First-principles data

NiCaO3 in P6_3mc, No. 186 by HSE06 → volume 11.3 Å^3/atom
ZrNbGaC in P-6m2, P-6m2 order with 0% unlike pairs by r2SCAN → volume 15.7 Å^3/atom
C7H3IN4 in P2_1, No. 4 by r2SCAN+D3(BJ) → volume 13.1 Å^3/atom; vs observed: volume = 13.22 Å³/atom (100 K, diffraction)
AgCuSbO3 in Pc, No. 7 by r2SCAN → volume 13.5 Å^3/atom
HgBiP in R3m by HISS+SOC (remark: doubtful: it relaxed to a cell whose proportions differ from the given one's by over 8%) → volume 30.5 Å^3/atom
NbTi3C2N2 in R-3m, No. 166, under an applied pressure of 12 GPa by SOGGA → volume 9.5 Å^3/atom
Mn3Nb5 in P4/mmm, No. 123 by SCAN+rVV10 → volume 15.1 Å^3/atom
PtS2 in R-3m, at 4 GPa by SevenNet-l3i5+D3(BJ) (machine-learned potential) → volume 19.7 Å^3/atom; vs observed: PtS2 (P-3m1) at ambient pressure: volume = 18.26 Å³/atom (diffraction)
PbPdHf in F-43m, No. 216 by MACE-MPA-0 (machine-learned potential) → volume 22.4 Å^3/atom
Al2Ga6Se5S3 in P3m1, No. 156, under an applied pressure of 2 GPa by PET-MAD-S 1.6+D3(BJ) (machine-learned potential) → volume 22.1 Å^3/atom
Sn2Si5 in R3m by PBEsol → volume 23.8 Å^3/atom
TiLi2Na2S2O2 in C2/m, No. 12 by r2SCAN → volume 13.8 Å^3/atom
MoLaSbO6 in P312, No. 149 by PBE0 → volume 14.5 Å^3/atom
BiKSSe in R3m, No. 160, R3m site ordering, fraction of unlike pairs = 33% by r2SCAN → volume 28.9 Å^3/atom
SnCo2Ni5 in I4/mmm, No. 139 by HSE06 (remark: doubtful) → volume 12.0 Å^3/atom
I2Br in C2, No. 5, [100] axis strained uniaxially by +0.5% by rev-vdW-DF2 → volume 39.2 Å^3/atom